We ran DFT (LDA) on Zr2Te in P-3m1 and found that its average volume per atom is 23.2 A^3/atom.

We ran DFT (r2SCAN) on HfZn2Ge in P4/mmm and found that its ab-plane ρ × λ is 10.23 10⁻¹⁶ Ω m² and its ρ × λ parallel to the c axis is 12.26 10⁻¹⁶ Ω m².

When Pt2Pd2Hg in Immm is calculated with hybrid DFT (HSE06), the average volume per atom is 16.0 A^3/atom.

We ran hybrid DFT (HSE06) on cubic BaSnO3 and found that its average volume per atom is 14.0 A^3/atom. Measurements on it find a volume of 13.87 Å³/atom (diffraction).